Simulation summary

Crystal, Space group, System, Functional, Remark, Result, experiment
PdPtTe2, "P-3m1, No. 164", -, PBE, -, volume 22 Å3/atom, -
ordered PbZr0.5Ti0.5O3, "Pmm2, No. 25", "+1% biaxial strain in (001), no Poisson relaxation", PBEsol, -, ⟨dNN⟩ 2.038 angstrom; min. Pb–1NN distance 2.467 angstrom; longest Pb–X distance (X = first-shell neighbor) 2.936 angstrom, -
AlNO4, "I-4, No. 82", -, PBE, -, static dielectric constant 5, -
H2SeO3, "P1, No. 1", -, PET-MAD-S 1.6+D3(BJ) (machine-learned potential), -, volume 11 Å3/atom, -
monoclinic In2Ge2O7, -, at a pressure of 2.5 GPa, PBE, -, cell parameter a 6.731 angstrom; unit-cell parameter b 8.892 angstrom; cell length c 4.979 angstrom; theoretical density 5.552 g cm⁻³; ⟨dNN⟩ 1.830 angstrom; min. In–1NN distance 2.138 angstrom, "In2Ge2O7 (C2/m): a = 6.647, b = 8.773, c = 4.918 Å (300 K, X-ray diffraction, on the paper's own axes)"
CuSbS2, "C2/c, No. 15", -, PET-OMAD-S (machine-learned potential), -, Voigt–Reuss–Hill shear modulus 16.01 GPa; Hill-averaged Young's modulus 42.67 GPa; Poisson's ratio νH in the Hill approximation 0.333; polycrystalline longitudinal elastic wave velocity vl 3.505 km/s; transverse elastic wave velocity in the polycrystal 1.755 km/s; Debye temperature from elastic wave velocities 216.2 K, "CuSbS2 (Pnma): longitudinal speed of sound = 3.13 km/s (single crystal, ultrasound)"
CsHSO4, P21/c, "-2.4% uniaxial strain along [100], other dimensions held", PBEsol, -, ⟨dNN⟩ 1.565 angstrom; min. H–1NN distance 1.077 angstrom; longest H–X distance (X = first-shell neighbor) 1.077 angstrom, -
alpha-NaN3, -, at a pressure of 6 GPa, PBEsol, -, volume 12 Å3/atom, -
NbSe2, -, "two-dimensional (2D) nanosheet, +1.5% in-plane biaxial strain", LDA, without LO-TO splitting, highest-frequency Γ mode without LO–TO splitting 286 cm^-1, -
ordered Ge0.5Si0.5O2, "F-43m, No. 216", cell parameters taken from SnSiO4, WC, -, calculated VBM–CBM gap 1.7 eV, -
K2TaNbO6, R3m, -0.75% biaxial strain in the (0001) plane, PET-OMat-S (machine-learned potential), -, strain energy Es 1.308 meV per atom; ⟨σ∥⟩ (tension positive) -2.116 GPa, -
Ni2CN, P4/mmm, -, PBE, -, theoretical density 7.033 g cm⁻³; ⟨dNN⟩ 2.023 angstrom; cell parameter a 2.861 angstrom; cell length c 4.136 angstrom; mean distance between the nickel site and the 6 closest atoms 2.038 angstrom, -
TiO2-II, Pbcn, +0.8% uniaxial strain along [001], PBEsol, -, static dielectric constant 71, "unstrained TiO2 (rutile, P42/mnm): static permittivity = 104"
trigonal Te, -, "+1.5% biaxial strain in (10-10), no Poisson relaxation", SevenNet-0+D3(BJ) (machine-learned potential), doubtful, strain energy Es 5.004 meV per atom; ⟨σ∥⟩ (tension positive) 1.637 GPa, -
Mo2SeTe3, P3m1, -2.25% biaxial strain in the (0001) plane, HSE06@PBE, -, calculated VBM–CBM gap 1.0 eV, -
GeSiC2, P-6m2, +1% uniaxial strain along [0001], r2SCAN+D3(BJ), -, volume 15 Å3/atom, -
CoPd, "P-6m2, No. 187", -, r2SCAN+rVV10, -, formation energy per atom 0.1 eV/atom, -
CaGa4O7, "C2/c, No. 15", +2% biaxial strain parallel to (001), PBE, doubtful, hole effective mass (harmonic mean over directions) 1.704 mₑ, -
ZrGeO4, "P-4m2, No. 115", -, PBE, -, calculated VBM–CBM gap 1.1 eV, -
VGa3, "Pm-3n, No. 223", -, PBEsol, not the ground state; doubtful, theoretical density 6.891 g cm⁻³; ⟨dNN⟩ 2.576 angstrom; cell parameter a 5.005 angstrom; mean distance between the gallium site and the 14 closest atoms 2.908 angstrom, -
MgCr2O4, I41/amd, -, rigid-ion Morse (force field), doubtful, Voigt–Reuss–Hill shear modulus 72.00 GPa; Hill-averaged Young's modulus 190.9 GPa; Poisson's ratio νH in the Hill approximation 0.326; polycrystalline longitudinal elastic wave velocity vl 8.027 km/s; transverse elastic wave velocity in the polycrystal 4.081 km/s; Debye temperature from elastic wave velocities 620.8 K, -
NiCoCu2In2, P-6m2, -, PET-OMat-S (machine-learned potential), -, lowest zone-center optical phonon frequency (negative if imaginary) -49.09 cm^-1, -
Ga5AlN6, "R3, No. 146", +1% [0001] uniaxial strain, PBEsol, -, electron effective mass m* 0.19 mₑ, -
ordered Zr0.75Hf0.25, "Pm-3m, No. 221", -, PBE, -, incompressibility 94 GPa, -
Ti2N2O, "Cc, No. 9", -, PBEsol, -, volume 10 Å3/atom, -
TaNb5As6, "P-6m2, No. 187", -, r2SCAN, -, formation energy per atom -0.8 eV/atom, -
ordered Sn0.125Ge0.875S0.125Se0.875, "Pm, No. 6", +1.5% [001] uniaxial strain, r2SCAN, -, hole effective mass (harmonic mean over directions) 0.408 mₑ, -
Na2PdC2, "P-3m1, No. 164", -1% biaxial strain parallel to (0001), PBE, -, calculated VBM–CBM gap 0.9 eV, "unstrained Na2PdC2 (P-3m1): smallest direct gap = 2.09 eV (powder, diffuse reflectance)"
CrS2, P-3m1, -, HSE06, -, net magnetization 0.7 Bohr magnetons per atom, -
rock salt PbS, -, -, MS2, without LO-TO splitting, highest-frequency Γ mode without LO–TO splitting 78 cm^-1, highest zone-centre phonon = 65 cm⁻¹ (at 300 K)
Ga2YB3N6, "P3m1, No. 156", -, PET-MAD-S 1.6 (machine-learned potential), -, formation energy per atom -0.5 eV/atom, -
PtCu, "Amm2, No. 38", -, MACE-MPA-0 (machine-learned potential), -, volume 15 Å3/atom, -